The (0001) surface of Lu (P63/mmc) (13.7 Å film) was studied in MS2, where its work function equals 3.5 eV. Experimentally, Lu (P63/mmc) has a work function of 3.3 eV (experimental value quoted from Michaelson's 1977 compilation).
A (001)-oriented slab of manganese(II) sulfide (about 12 Å thick, with cadmium in place of the outermost manganese) was studied in PBEsol, where its work function equals 3.1 eV.
Within PBEsol, a (100) slab of NbRuO₄ (Cmmm, no. 65) (6.5 Å thick layer) is found to have a work function of 5.1 eV.
Within PBEsol, a (100) slab of MnP-type nickel germanide (5.3 Å thick layer) is found to have a work function of 4.5 eV.
A (001) slab of B1 indium nitride (11.6 Å thick layer) was studied in PBEsol (remark: doubtful), where its work function equals 4.3 eV.
A (11-20) slab of bismuth-I (4.5 Å thick layer) was studied in PBEsol, where its work function equals 4.0 eV. In experiments on Bi (R-3m), the work function is 4.31 eV (298 K, photoelectric).
A (110) slab of CuAl (P4/mmm, no. 123) (3.9 Å thick layer) was studied in PBE, where its work function equals 4.3 eV.
Within PBEsol, a (001) slab of lacunar spinel GaMo₄S₈ (F-43m, no. 216) (9.7 Å thick layer) is found to have a work function of 5.0 eV.
Within r²SCAN, a (0001) slab of CuAu₂ (P-3m1, no. 164) (20.1 Å thick layer) is found to have a work function of 4.8 eV.
A (001) slab of bcc indium (7.4 Å thick layer) was studied in LDA+SOC (remark: doubtful), where its work function equals 4.3 eV. As measured, In (I4/mmm) has a work function of 4.1 eV.
Within LDA, the As_Se defect (site 2 of 3) in a sheet of antimony triselenide (with 16.7% arsenic) (remark: doubtful) is found to have a work function of 5.0 eV.
Within r²SCAN, a (100) slab of Ni₂LaGe₂ (I4/mmm, no. 139) (8.3 Å thick layer) is found to have a work function of 4.0 eV.
Within RPBE, a (100) slab of Ga₂Zr₃ (P4/mbm, no. 127) (10.9 Å thick layer) is found to have a work function of 3.6 eV.
The neutral Te_Sb defect in a sheet of BiSbTe₃ (20-atom supercell) was studied in vdW-DF2, where its work function equals 4.9 eV.
The (110) surface of rock-salt SnSe (Fm-3m) (19.2 Å film) was studied in HSE06 (remark: doubtful: the step to a band edge, which was taken from another method's bands, may not hold here), where its work function equals 4.3 eV. Experimentally, SnSe (Pnma) has a work function of 3.9 eV.
Within PBEsol, a (110) slab of chromium tetraboride (Immm, no. 71) (7.3 Å thick layer) (remark: doubtful) is found to have a work function of 5.3 eV.